Simulation summary

LDA predicts that CoNiSi4 (No. 123) (at p = 3 GPa) has a volume of 12.1 Å3/atom.
PBE gives TiSiO4 (titanium orthosilicate) (No. 65) a volume of 9.4 Å3/atom.
PBE gives Pd2InSb (No. 51) (biaxial ε∥ = -2%, (010) plane) a volume of 20.5 Å3/atom.
PBE predicts that Hg3S2Se (No. 164) has a volume of 22.6 Å3/atom.
r²SCAN predicts that RbHgH3 (No. 221) has a volume of 14.4 Å3/atom.
PBEsol gives InGaO3 (No. 8) (biaxial ε∥ = -0.8%, (010) plane) a volume of 11.9 Å3/atom. When unstrained InGaO3 (P63/mmc) is measured, the volume is 11.42 Å³/atom (diffraction).
PBEsol gives In2GaAlP4 (P3m1) a volume of 23.1 Å3/atom.
PBE+D3(BJ) predicts that BiAsSeTe2 (No. 160) has a volume of 28.4 Å3/atom.
MACE-MPA-0 (machine-learned potential) gives TaNbV2O10 (No. 6) (-1% uniaxial strain parallel to [010]) a volume of 13.6 Å3/atom.
PBE predicts that LiAuTe (Fddd) (+1.5% uniaxial strain along [010]) has a volume of 27.0 Å3/atom.
Stillinger-Weber (force field) predicts that Hg2SSe (No. 156) has a volume of 26.6 Å3/atom.
MACE-MPA-0 (machine-learned potential) gives PbFCl-type lanthanum oxide iodide (No. 129) a volume of 27.9 Å3/atom. Experimentally, LaOI (P4/nmm) has a volume of 26.12 Å³/atom (diffraction).
PBEsol gives Zn2SbBr (No. 156) a volume of 28.0 Å3/atom.
SevenNet-0 (machine-learned potential) predicts that NaCrTe2 (No. 166) has a volume of 26.6 Å3/atom.
PET-OMat-S (machine-learned potential) gives LaCrGe3 (No. 194) (biaxial ε∥ = -1.5%, (10-10) plane) a volume of 18.9 Å3/atom. As measured, unstrained LaCrGe3 (P63/mmc) has a volume of 19.20 Å³/atom (295 K, diffraction).
PBEsol gives BaCaHf2O6 (No. 123) a volume of 13.9 Å3/atom.
PET-OMat-S (machine-learned potential) predicts that ScNbO4 (Cmmm) (+1.5% uniaxial strain along [010]) has a volume of 12.4 Å3/atom.
SevenNet-l3i5 (machine-learned potential) gives ScTaInC (No. 156) (P3m1 ordering, 17% unlike pairs) a volume of 16.9 Å3/atom.
PBE predicts that TaNb2N3 (No. 38) has a volume of 10.7 Å3/atom.
PET-OMat-S+D3(BJ) (machine-learned potential) predicts that SnH4 (tin(IV) hydride) (No. 50) has a volume of 15.1 Å3/atom.
GFN1-xTB (tight binding) predicts that Ga3AlO6 (Cm) (+2% uniaxial strain along [001]) has a volume of 11.2 Å3/atom.
GFN1-xTB (tight binding) gives Ge5Sn (No. 119) (+0.75% uniaxial strain parallel to [001]) a volume of 25.6 Å3/atom.
PET-OMat-S+D3(BJ) (machine-learned potential) predicts that InGa3Se2S2 (P3m1) (at 1.5 GPa) has a volume of 23.2 Å3/atom.
PET-OMat-S (machine-learned potential) gives GeSi3C3Sn (No. 156) (-0.8% uniaxial strain parallel to [11-20]) a volume of 14.1 Å3/atom.
EAM (force field) gives Ti2Ag (No. 139) (at p = 3 GPa) a volume of 17.4 Å3/atom.
r2SCAN+D3(BJ) gives Sb4S3Se3 (No. 11) (biaxial ε∥ = -1%, (001) plane) a volume of 25.8 Å3/atom.
PBE+D3(BJ) gives Ga2NP (Cm) a volume of 15.7 Å3/atom.
PBE gives ScInN2 (R-3m) (+2.4% biaxial strain in the (0001) plane) a volume of 12.7 Å3/atom.
MACE-MPA-0 (machine-learned potential) predicts that LaAl2P (No. 180) has a volume of 21.8 Å3/atom.
PET-OMAD-S (machine-learned potential) gives SnBiSbS4 (No. 119) a volume of 24.5 Å3/atom.
PET-MAD-S 1.6 (machine-learned potential) gives In2AlPAs2 (No. 8) a volume of 25.5 Å3/atom.
rev-vdW-DF2 predicts that In2MnGeTe5 (No. 156) has a volume of 28.6 Å3/atom.